Calculations on LiAlS2 (space group P-3m1) with PET-MAD-S 1.6 (machine-learned potential) yield a wavenumber of the lowest-lying optical phonon at the Brillouin zone centre (negative if imaginary) of 177.2 1/cm, an average κ$_{L}$ at 300 K of 5.383 W/mK, an in-plane (⊥ c) lattice thermal conductivity at 300 K of 6.795 W/mK, a c-axis κ$_{lat}$ at 300 K of 2.559 W/mK and a κ$_{l}$,avg (300 K, no isotope scattering) of 5.459 W/mK. With PBEsol, we obtain for Al3As2Sb (space group P3m1) (at 4 GPa) a volume per atom of 23.6 Å³/atom. Calculations on Ti$_{3}$NbC$_{2}$ (space group No. 166) with HSEsol+SOC yield a theoretical E$_{g}$ of 0.00 eV. With MACE-MPA-0 (machine-learned potential), we obtain for WO$_{3}$ (space group No. 113) (+0.75% (001) biaxial strain) (remark: doubtful) a volume per atom of 14.6 Å³/atom. Experiment gives unstrained WO3 (P21/c) a volume of 13.24 Å³/atom (diffraction). Calculations on B3As2Sb (space group P3m1) (-0.75% biaxial strain in the (10-10) plane) with PET-OMat-S (machine-learned potential) yield an E(ε) − E(0) of 1.525 meV atom⁻¹ and an average in-plane stress (tensile positive) of -2.155 GPa. Calculations on ordered In$_{0.2}$Ga$_{0.8}$P (space group No. 160) with PET-OMat-S (machine-learned potential) yield a volume per atom of 22.0 Å³/atom. Calculations on Cs$_{2}$SnH$_{6}$ (space group No. 164) with LDA (remark: without LO-TO splitting) yield a highest-frequency Γ mode without LO–TO splitting of 1547 1/cm. With HSE06, we obtain for Cr$_{3}$WSi$_{8}$ (space group No. 21) (remark: doubtful: the cell and its end members may not have kept one structure) a mixing energy relative to CrSi$_{2}$ and WSi$_{2}$ in the Fddd structure of 18.57 meV atom⁻¹. With rVV10, we obtain for ZrRuBr6 (space group P31m) (on the lattice of ZrRuI6) (remark: without LO-TO splitting) a highest-frequency Γ mode without LO–TO splitting of 233 1/cm. Calculations on Ag2PtPd (space group P4/mmm) with PBEsol yield a bulk modulus B of 174 GPa. Calculations on Pt$_{4}$Pd (space group No. 166) with OFR2 yield a formation enthalpy of -0.02 eV/atom. Calculations on CdBe$_{7}$S$_{5}$Se$_{3}$ (space group No. 156) with HSE06 yield a theoretical E$_{g}$ of 2.82 eV. Calculations on Au$_{2}$Ag$_{2}$SnSb (space group No. 107) with PBEsol yield a wavenumber of the lowest-lying optical phonon at the Brillouin zone centre (negative if imaginary) of 41.66 1/cm. Calculations on MgCd2STe2 (space group P3m1) with MS-PBEl yield a volume per atom of 31.3 Å³/atom. Calculations on Al5P2As2Sb (space group Imm2) (at 4 GPa) with PBEsol yield a volume per atom of 21.9 Å³/atom. Calculations on TiW$_{2}$ (space group No. 139) with PBEsol yield an electron-phonon resistivity at 300 K of 11.9 μΩ-cm.